First-principles data

In2AlGaO6 (Cm), -1.5% biaxial strain in the (100) plane | HSE06@PBE | calculated electronic band gap 3.90 eV
trigonal Al3As2Bi (P3m1) | DFT-PBE | cell volume per atom 26.5 A^3/atom
W4Se3Te5 (P3m1) | rev-vdW-DF2 | calculated electronic band gap 0.63 eV
monoclinic Mg5ZnO6 (P2/m), under uniaxial strain of -3.6% in the [001] direction | PBE+D3 | cell volume per atom 9.5 A^3/atom
wurtzite gallium(III) phosphide, under uniaxial strain of +0.5% in the [1-100] direction | PW91 | average electron effective mass 0.18 m0; vs measured: GaP (F-43m): electron mass = 0.25 m_e (n-type, cyclotron mass, B along [100], pulsed-field cyclotron resonance)
monoclinic GeCdZn2O4 (Pm) | MACE-MPA-0 (machine-learned potential) | lowest zone-centre optic mode frequency (negative when imaginary) 53.64 cm^-1
orthorhombic TiV2NbO8 (Immm), [100]–[001] shear strain: +0.75% | DFT-PBEsol | total magnetic moment per atom 0.25 μ_B/atom
tetragonal Pb3HgO4 (P4/mmm) | DFT (LDA) | cell volume per atom 16.1 A^3/atom
monoclinic In4Te2SeS (Cm) | vdW-DF (remark: doubtful: the gap is so narrow that the bands may be inverted) | average electron effective mass 0.20 m0
orthorhombic NbMo3S8 (Pmm2) | r2SCAN+D3(BJ) | cell volume per atom 18.2 A^3/atom
tetragonal TiZrC2 (P4/mmm), in the unit cell of TiTaC2 | DFT (r2SCAN) | B0 339 GPa
Pb2TeS (R-3m) | DFT-PBEsol | cell volume per atom 29.2 A^3/atom
cubic PtNiSi (F-43m), under 5 GPa pressure | PET-OMat-S (machine-learned potential) | cell volume per atom 14.3 A^3/atom
Sn3SSe5 (R3), +0.75% biaxial strain in the (0001) plane | HSE06@PBE | calculated electronic band gap 1.01 eV; vs measured: unstrained Sn3SSe5 (alloy, P-3m1): optical gap = 1.41 eV (300 K, piezoreflectance)
orthorhombic ZrNbC2 (Pmmn) | DFT (r2SCAN) | enthalpy of formation -0.90 eV atom⁻¹
tetragonal Pb2HfZrO6 (P4/mmm) | DFT-PBEsol | enthalpy of formation -2.51 eV atom⁻¹